Relaxed structures from a DFT study of Hf on Al's site in LaAlO3 (R-3c)

They can include metastable forms and reference structures, such as a clean host or a free molecule. Learned potentials proposed many of the starting structures, and made any amorphous part.

A periodic cell (Al15HfLa16O48, charge +1), relaxed in r2SCAN:
80
Lattice="-5.3688 3.0997 8.7405 -5.3688 -3.0997 -8.7405 0 -6.1993 8.7405" pbc="T T T"
La -5.369 -3.099 -5.385
Al -2.685 -1.55 -4.37
O -5.239 -4.64 -3.282
O -6.766 -2.429 -3.277
O -4.087 -2.214 -3.265
Al -5.369 -3.1 -2.188
La -5.36 -6.1 -1.117
O -6.659 -3.976 -1.109
O -3.977 -3.782 -1.098
La -7.973 -1.609 -1.112
O -5.482 -1.56 -1.09
La -2.776 -1.587 -1.116
Al -2.686 -4.649 0.001
Al -5.369 0 0
Hf -0.001 0 0.002
O -2.513 -3.059 1.042
O -5.101 -7.659 1.14
O -6.765 -5.577 1.053
O -4.076 -5.236 1.142
O -7.866 -3.136 1.124
La -5.37 -3.103 1.117
O -4.15 -0.906 1.131
O -6.813 -0.643 1.063
O -9.454 -1.037 1.151
O -1.537 -0.576 1.167
Al -5.359 -6.167 2.207
Al -8.032 -1.575 2.207
Al -2.717 -1.555 2.208
O -6.649 -7.144 3.23
O -1.24 -2.19 3.244
O -3.961 -6.807 3.336
La -8.051 -4.647 3.286
O -5.57 -4.648 3.292
La -2.686 -4.65 3.288
O -9.285 -2.482 3.326
O -3.942 -2.506 3.272
O -6.611 -2.166 3.283
O -8.231 0.014 3.252
La -5.369 0 3.286
O -2.879 -0.033 3.346
Al -5.369 -3.1 4.372
Al -0.001 -3.1 4.371
Al -2.685 1.55 4.371
O -7.861 -6.167 5.395
O -1.454 -3.717 5.416
O -6.779 0.607 5.407
La -5.37 -6.199 5.456
O -2.509 -6.214 5.49
O -9.498 -4.01 5.498
O -4.128 -4.035 5.459
O -6.799 -3.695 5.47
O -5.17 -1.55 5.453
La -2.688 -1.551 5.455
La -8.054 -1.55 5.453
O -4.09 0.945 5.512
Al -8.023 -4.645 6.535
Al -2.706 -4.625 6.535
Al -5.381 -0.03 6.536
O -9.203 -5.624 7.577
O -6.589 -5.294 7.61
O -1.286 -5.163 7.594
La -5.369 -3.1 7.624
O -2.873 -3.065 7.62
O -6.663 -0.963 7.6
O -5.639 1.461 7.604
O -3.924 -5.557 7.678
O -8.226 -3.14 7.699
O -3.976 -0.623 7.69
Al -2.685 -1.55 8.741
O -5.256 -4.64 9.832
O -6.761 -2.417 9.839
La -7.962 -4.614 9.857
La -2.767 -4.592 9.856
O -4.08 -2.224 9.851
La -5.379 -0.1 9.86
Al -5.37 -3.1 10.93
O -6.652 -3.986 12.007
O -3.973 -3.77 12.019
O -5.5 -1.56 12.024
La -5.372 -3.103 14.128

A periodic cell (Al39HfLa40O120, charge +1), relaxed in r2SCAN:
200
Lattice="-2.6844 -4.6495 13.1107 8.0532 7.7492 8.7405 -13.4219 1.5498 4.3702" pbc="T T T"
Hf 0 0 0.001
La -5.382 0.001 3.289
O -2.881 -0.015 3.32
O -1.265 2.17 3.271
O 1.427 2.496 3.314
La -0.002 -0.002 3.375
Al -8.043 1.555 4.37
Al -2.693 1.55 4.377
O -6.794 0.641 5.473
O -1.419 0.639 5.469
O -9.479 0.917 5.453
O -4.114 0.94 5.476
O 1.257 0.91 5.467
O -7.903 3.105 5.471
La -5.369 3.104 5.466
O -2.519 3.106 5.454
La -0.003 3.106 5.471
O 2.854 3.091 5.477
Al -5.366 0.007 6.556
Al -0.001 0 6.575
Al -2.685 4.649 6.555
Al 2.67 4.637 6.55
O -3.933 -0.627 7.63
O -10.906 1.557 7.646
La -2.687 1.554 7.643
O -9.318 3.741 7.642
O -3.952 3.731 7.634
O 1.41 3.738 7.642
La 5.277 6.157 7.619
O -6.62 -0.918 7.653
O -1.259 -0.915 7.655
O -9.294 -0.622 7.655
O -5.536 1.548 7.659
O -0.159 1.547 7.654
La -8.043 1.55 7.655
O -6.634 4.015 7.657
O -1.271 4.006 7.652
O 4.091 4.005 7.657
Al -8.053 -1.549 8.741
Al -2.687 -1.543 8.735
Al -10.738 3.105 8.748
Al -5.365 3.1 8.739
Al -0.001 3.099 8.74
O -1.434 -2.464 9.84
O -4.134 -2.16 9.797
O -13.266 0.005 9.834
La -10.733 -0.001 9.84
O -7.887 -0.003 9.841
La -5.375 0.01 9.825
O -2.526 0.003 9.839
La 0.006 0.013 9.831
O -9.472 2.183 9.827
O -4.098 2.191 9.824
O 1.27 2.194 9.828
O -6.786 2.466 9.844
O -1.414 2.461 9.836
La -8.056 4.635 9.833
O -5.184 4.643 9.822
La -2.677 4.639 9.821
O 0.155 4.647 9.83
La 2.671 4.636 9.841
O -1.426 6.835 9.843
O 1.247 7.111 9.817
O 3.906 6.821 9.85
O 6.521 7.143 9.895
Al -5.397 -3.073 10.9
Al 2.684 1.55 10.926
Al -8.057 1.55 10.931
Al -2.683 1.57 10.918
Al -5.377 6.163 10.9
Al 0.015 6.19 10.916
Al 5.332 6.187 10.951
O -3.982 -3.63 11.959
O -10.899 -1.559 12.028
O -0.169 -1.553 12.032
La -13.416 -1.547 12.012
La -8.066 -1.545 12.011
O -5.562 -1.522 12
La -2.674 -1.448 11.99
O -9.322 0.627 12.012
O 1.414 0.634 12.004
O -3.956 0.658 12.014
O -11.999 0.911 12.017
O -6.643 0.929 12.034
O -1.273 0.908 12.019
La -10.738 3.099 12.021
O -8.238 3.087 12.031
La -5.367 3.087 12.011
O -2.84 3.107 12.011
La 0.002 3.099 12.021
O 2.519 3.091 12.027
O -6.642 5.238 11.994
O -1.261 5.298 12.015
O 4.108 5.259 12.021
O -3.947 5.566 12.031
O 1.426 5.554 12.01
O -5.607 7.661 11.967
La -2.601 7.69 11.987
O -0.138 7.746 12.016
Al -10.739 0.004 13.111
Al -5.379 0.007 13.11
Al 0.004 0.011 13.114
Al -8.057 4.638 13.108
Al -2.673 4.643 13.112
Al 2.685 4.646 13.11
La -10.725 -3.098 14.191
O -7.914 -3.097 14.206
La -5.451 -3.04 14.234
O -9.48 -0.904 14.211
O -4.106 -0.917 14.191
O -12.161 -0.609 14.201
O -6.792 -0.648 14.207
O -1.41 -0.589 14.23
O -5.212 1.542 14.211
La 2.686 1.55 14.202
O -10.573 1.559 14.196
La -8.056 1.551 14.2
La -2.683 1.564 14.211
O 0.184 1.562 14.193
O -6.779 3.742 14.203
O -1.41 3.721 14.189
O 3.945 3.739 14.205
O -9.467 4.015 14.218
O -4.097 3.992 14.208
O 1.269 4.023 14.209
La -5.379 6.099 14.233
O -7.885 6.202 14.19
O -2.491 6.171 14.222
La 0.014 6.194 14.211
O 2.845 6.208 14.194
La 5.361 6.197 14.209
O -2.445 -3.012 14.255
O -4.072 8.279 14.263
Al -13.386 -1.538 15.271
Al -8.068 -1.54 15.305
Al -2.675 -1.514 15.322
Al -5.37 3.08 15.304
Al 0.005 3.1 15.291
Al -2.657 7.723 15.322
O -14.574 -2.493 16.327
O -9.3 -2.46 16.405
O -11.96 -2.171 16.371
O -6.628 -2.186 16.378
La -10.726 0.013 16.382
O -8.209 0.002 16.392
La -5.375 0.009 16.398
O -2.868 0.006 16.399
La 0.004 0.014 16.395
O -6.639 2.188 16.385
O -1.267 2.184 16.378
O -9.324 2.455 16.394
O -3.954 2.458 16.398
O 1.419 2.466 16.395
La -8.06 4.637 16.391
O -5.527 4.646 16.383
La -2.678 4.641 16.397
O 5.212 4.644 16.388
O -0.167 4.652 16.382
La 2.679 4.651 16.382
O -3.92 6.81 16.425
O -6.619 7.114 16.382
Al -2.688 1.55 17.484
Al 2.685 1.545 17.474
Al -8.052 1.551 17.482
Al -5.367 6.192 17.487
La -13.33 -1.509 18.603
O -12.144 0.645 18.567
O -6.783 0.643 18.57
O -1.419 0.635 18.566
O -9.464 0.911 18.581
O -4.101 0.918 18.588
O 1.265 0.908 18.581
O -7.894 3.102 18.567
La -5.367 3.095 18.578
O -2.517 3.101 18.563
La -0.009 3.099 18.567
O 2.853 3.093 18.576
O -4.121 5.276 18.592
O 1.241 5.272 18.567
O -6.795 5.564 18.567
O -1.433 5.567 18.569
Al -8.052 4.65 19.647
Al -10.723 0.013 19.672
Al -2.688 4.643 19.665
O -10.907 1.557 20.746
O -3.939 3.71 20.746
O -1.259 4.009 20.749
La -8.05 1.544 20.752
O -5.534 1.544 20.768
La -2.685 1.545 20.755
O -0.151 1.545 20.751
O -9.31 3.74 20.756
O 1.426 3.733 20.769
O -6.634 4.011 20.753
Al -5.361 3.099 21.844
Al -0.011 3.095 21.851
La -8.052 4.651 22.847
O -9.48 2.154 22.909
O -5.173 4.664 22.902
O -6.787 2.479 22.952

A periodic cell (Al15HfLa16O48, charge +1), relaxed in HSE06:
80
Lattice="-5.3688 3.0997 8.7405 -5.3688 -3.0997 -8.7405 0 -6.1993 8.7405" pbc="T T T"
La -5.369 -3.099 -5.38
Al -2.685 -1.55 -4.369
O -5.21 -4.637 -3.284
O -6.778 -2.45 -3.275
O -4.1 -2.187 -3.261
Al -5.369 -3.1 -2.187
La -5.358 -6.095 -1.118
O -6.651 -3.995 -1.114
O -3.969 -3.767 -1.098
La -7.97 -1.612 -1.113
O -5.504 -1.564 -1.086
La -2.782 -1.59 -1.115
Al -2.685 -4.65 0.001
Al -5.37 0 0.001
Hf -0.001 -0.001 0
O -2.487 -3.058 1.04
O -5.071 -7.656 1.133
O -6.776 -5.595 1.053
O -4.087 -5.209 1.147
O -7.838 -3.131 1.118
La -5.369 -3.1 1.123
O -4.162 -0.926 1.132
O -6.824 -0.617 1.069
O -9.465 -1.059 1.151
O -1.55 -0.547 1.173
Al -5.358 -6.171 2.205
Al -8.034 -1.575 2.207
Al -2.715 -1.554 2.207
O -6.639 -7.168 3.229
O -1.23 -2.17 3.246
O -3.949 -6.786 3.337
O -5.591 -4.654 3.294
La -8.049 -4.647 3.288
La -2.688 -4.647 3.292
O -9.275 -2.508 3.323
O -3.932 -2.526 3.268
O -6.602 -2.149 3.283
O -8.257 0.01 3.258
La -5.371 -0.004 3.288
O -2.907 -0.037 3.353
Al -5.37 -3.1 4.371
Al -0.001 -3.1 4.371
Al -2.685 1.55 4.371
O -7.832 -6.163 5.389
O -1.464 -3.693 5.42
O -5.147 -1.547 5.448
O -6.791 0.586 5.405
La -5.368 -6.194 5.454
O -2.481 -6.21 5.484
O -4.137 -4.05 5.459
O -9.51 -4.03 5.496
O -6.807 -3.673 5.474
La -8.052 -1.552 5.451
La -2.689 -1.554 5.454
O -4.1 0.967 5.514
Al -8.024 -4.645 6.534
Al -2.707 -4.625 6.535
Al -5.381 -0.03 6.537
O -9.19 -5.651 7.569
O -6.577 -5.274 7.611
O -1.274 -5.14 7.591
La -5.37 -3.101 7.619
O -2.901 -3.068 7.624
O -6.652 -0.991 7.596
O -5.668 1.456 7.608
O -3.915 -5.584 7.674
O -8.252 -3.142 7.702
O -3.963 -0.605 7.688
Al -2.685 -1.55 8.742
O -5.236 -4.636 9.829
O -6.771 -2.433 9.841
La -7.957 -4.61 9.857
La -2.771 -4.586 9.855
O -4.089 -2.203 9.856
La -5.381 -0.102 9.86
Al -5.37 -3.1 10.93
O -6.64 -4.013 12.003
O -3.961 -3.75 12.017
O -5.529 -1.563 12.027
La -5.369 -3.104 14.122

A periodic cell (Al15HfLa16O48, net moment 1 μB), relaxed in HSE06 with forces of up to 0.14 eV/Å left:
80
Lattice="-5.3688 3.0997 8.7405 -5.3688 -3.0997 -8.7405 0 -6.1993 8.7405" pbc="T T T"
Hf -5.369 -3.099 -8.737
La -5.366 -3.092 -5.371
Al -2.686 -1.55 -4.371
O -6.77 -2.501 -3.319
O -4.087 -2.287 -3.316
O -5.249 -4.704 -3.188
Al -5.371 -3.097 -2.186
O -5.475 -1.484 -1.196
La -5.355 -6.087 -1.116
La -7.978 -1.584 -1.121
La -2.77 -1.581 -1.12
O -6.652 -3.899 -1.047
O -3.987 -3.715 -1.044
Al -2.686 -4.65 0
Al -5.37 0 -0.001
O -6.768 -5.649 1.009
O -4.085 -5.381 1.049
O -6.807 -0.728 1.012
La -5.374 -3.113 1.109
O -9.438 -1.113 1.069
O -4.147 -0.974 1.071
O -1.537 -0.737 1.06
O -7.872 -3.219 1.228
O -2.569 -3.177 1.191
O -5.165 -7.788 1.321
Al -5.362 -6.176 2.213
Al -8.037 -1.576 2.199
Al -2.719 -1.563 2.204
O -8.227 0.09 3.141
O -5.52 -4.559 3.163
O -2.825 0.072 3.187
O -6.652 -7.008 3.337
La -8.044 -4.641 3.288
La -2.693 -4.631 3.285
O -3.953 -2.38 3.348
O -6.628 -2.112 3.333
O -1.255 -2.13 3.305
La -5.36 -0.002 3.284
O -3.959 -6.739 3.391
O -9.303 -2.391 3.363
Al -5.37 -3.099 4.369
Al -0.002 -3.1 4.369
Al -2.685 1.55 4.369
O -6.781 0.538 5.348
O -9.486 -4.068 5.435
O -4.112 -4.087 5.405
O -6.788 -3.82 5.389
O -1.439 -3.808 5.376
La -2.698 -1.556 5.447
O -4.088 0.809 5.403
O -7.915 -6.269 5.548
La -5.38 -6.198 5.455
La -8.048 -1.567 5.45
O -2.513 -6.289 5.598
O -5.221 -1.639 5.575
Al -8.021 -4.636 6.535
Al -2.705 -4.623 6.54
Al -5.378 -0.023 6.526
O -5.574 1.589 7.42
O -8.174 -3.02 7.544
O -2.868 -2.981 7.511
La -5.368 -3.088 7.632
O -9.205 -5.461 7.679
O -3.933 -5.473 7.727
O -6.595 -5.227 7.667
O -1.304 -5.087 7.671
O -6.658 -0.817 7.689
O -3.973 -0.548 7.73
Al -2.686 -1.55 8.74
O -6.753 -2.485 9.782
O -4.088 -2.3 9.786
O -5.265 -4.717 9.937
La -7.971 -4.618 9.856
La -2.76 -4.614 9.86
La -5.388 -0.112 9.858
Al -5.37 -3.102 10.924
O -5.492 -1.497 11.929
O -6.654 -3.912 12.055
O -3.971 -3.7 12.058
La -5.374 -3.108 14.109

A periodic cell (Al15HfLa16O48, charge +1), relaxed in DD-RSH-CAM:
80
Lattice="-5.3688 3.0997 8.7405 -5.3688 -3.0997 -8.7405 0 -6.1993 8.7405" pbc="T T T"
La -5.37 -3.096 -5.376
Al -2.685 -1.55 -4.369
O -5.217 -4.636 -3.283
O -6.774 -2.446 -3.274
O -4.097 -2.194 -3.261
Al -5.369 -3.1 -2.186
La -5.357 -6.092 -1.118
O -6.653 -3.99 -1.114
O -3.971 -3.77 -1.099
La -7.966 -1.614 -1.115
O -5.497 -1.563 -1.088
La -2.783 -1.59 -1.116
Al -2.685 -4.65 0.001
Al -5.37 0 0.001
Hf -0.001 -0.001 0
O -2.497 -3.06 1.043
O -5.081 -7.656 1.136
O -6.774 -5.588 1.055
O -4.084 -5.215 1.145
O -7.847 -3.132 1.117
La -5.371 -3.101 1.126
O -4.16 -0.922 1.131
O -6.819 -0.623 1.07
O -9.46 -1.052 1.152
O -1.546 -0.558 1.173
Al -5.357 -6.172 2.204
Al -8.035 -1.575 2.206
Al -2.715 -1.552 2.207
O -6.642 -7.158 3.233
O -3.95 -6.792 3.337
O -5.58 -4.654 3.292
La -8.045 -4.645 3.289
La -2.69 -4.646 3.293
O -9.28 -2.502 3.323
O -3.937 -2.515 3.269
O -6.607 -2.156 3.282
O -1.235 -2.176 3.25
O -8.247 0.009 3.261
La -5.37 -0.006 3.29
O -2.9 -0.035 3.352
Al -5.37 -3.1 4.37
Al -0.001 -3.1 4.371
Al -2.685 1.549 4.372
O -7.84 -6.165 5.391
O -1.46 -3.698 5.42
O -5.159 -1.547 5.449
O -6.789 0.591 5.406
La -5.368 -6.193 5.453
O -2.491 -6.209 5.481
O -9.505 -4.024 5.493
O -4.132 -4.042 5.46
O -6.802 -3.684 5.474
La -8.049 -1.556 5.45
La -2.694 -1.554 5.454
O -4.098 0.959 5.509
Al -8.024 -4.647 6.535
Al -2.705 -4.625 6.536
Al -5.381 -0.029 6.537
O -9.192 -5.642 7.569
O -6.58 -5.279 7.612
O -1.279 -5.147 7.589
La -5.371 -3.099 7.616
O -2.893 -3.068 7.624
O -6.655 -0.984 7.598
O -5.657 1.455 7.605
O -3.922 -5.576 7.673
O -8.242 -3.139 7.7
O -3.965 -0.612 7.687
Al -2.685 -1.55 8.741
O -5.242 -4.636 9.831
O -6.767 -2.429 9.842
La -7.956 -4.608 9.859
La -2.772 -4.588 9.857
O -4.087 -2.211 9.856
La -5.382 -0.107 9.861
Al -5.37 -3.1 10.93
O -6.642 -4.007 12.003
O -3.964 -3.754 12.017
O -5.522 -1.563 12.025
La -5.371 -3.105 14.117

A periodic cell (Al15HfLa16O48, net moment 1 μB), relaxed in DD-RSH-CAM with forces of up to 0.12 eV/Å left:
80
Lattice="-5.3688 3.0997 8.7405 -5.3688 -3.0997 -8.7405 0 -6.1993 8.7405" pbc="T T T"
La -5.363 -3.092 -5.369
Al -2.686 -1.55 -4.37
O -6.776 -2.495 -3.307
O -4.092 -2.282 -3.317
O -5.254 -4.697 -3.196
Al -5.371 -3.097 -2.187
O -5.471 -1.491 -1.188
La -5.352 -6.085 -1.117
O -3.979 -3.721 -1.06
La -7.973 -1.593 -1.124
La -2.775 -1.581 -1.123
O -6.644 -3.907 -1.045
Al -2.686 -4.65 -0.001
Al -5.371 0 -0.001
Hf -0.001 0 -0.001
O -6.776 -5.635 1.027
O -4.09 -5.37 1.046
O -6.812 -0.722 1.013
La -5.373 -3.112 1.11
O -9.438 -1.099 1.09
O -4.151 -0.963 1.08
O -1.546 -0.73 1.06
O -7.887 -3.209 1.215
O -2.573 -3.17 1.181
O -5.18 -7.77 1.303
Al -5.362 -6.175 2.214
Al -8.037 -1.579 2.201
Al -2.721 -1.561 2.201
O -5.51 -4.571 3.181
O -8.21 0.079 3.158
O -2.82 0.064 3.199
O -6.646 -7.013 3.341
La -8.043 -4.641 3.29
La -2.695 -4.633 3.285
O -3.95 -2.385 3.348
O -6.625 -2.126 3.32
O -1.254 -2.143 3.294
La -5.358 -0.002 3.285
O -3.95 -6.75 3.374
O -9.297 -2.401 3.368
Al -5.37 -3.099 4.369
Al -0.001 -3.1 4.37
Al -2.686 1.55 4.369
O -9.487 -4.059 5.445
O -4.113 -4.074 5.414
O -6.79 -3.817 5.39
O -1.443 -3.797 5.373
O -6.789 0.551 5.367
O -4.095 0.816 5.397
O -7.919 -6.264 5.539
La -5.378 -6.198 5.456
La -8.044 -1.57 5.454
La -2.702 -1.555 5.452
O -2.527 -6.279 5.583
O -5.231 -1.629 5.558
Al -8.02 -4.637 6.537
Al -2.704 -4.621 6.538
Al -5.378 -0.024 6.526
O -5.561 1.572 7.435
O -2.854 -2.99 7.524
La -5.368 -3.085 7.624
O -8.167 -3.03 7.559
O -9.194 -5.471 7.678
O -3.932 -5.475 7.726
O -6.592 -5.237 7.66
O -1.303 -5.099 7.651
O -6.651 -0.827 7.694
O -3.966 -0.564 7.713
Al -2.687 -1.55 8.739
O -6.762 -2.478 9.799
O -4.097 -2.294 9.782
O -5.274 -4.708 9.925
La -7.971 -4.616 9.863
La -2.769 -4.61 9.863
La -5.386 -0.114 9.857
Al -5.37 -3.102 10.926
O -5.489 -1.501 11.934
O -3.964 -3.703 12.046
O -6.647 -3.92 12.056
La -5.375 -3.106 14.105
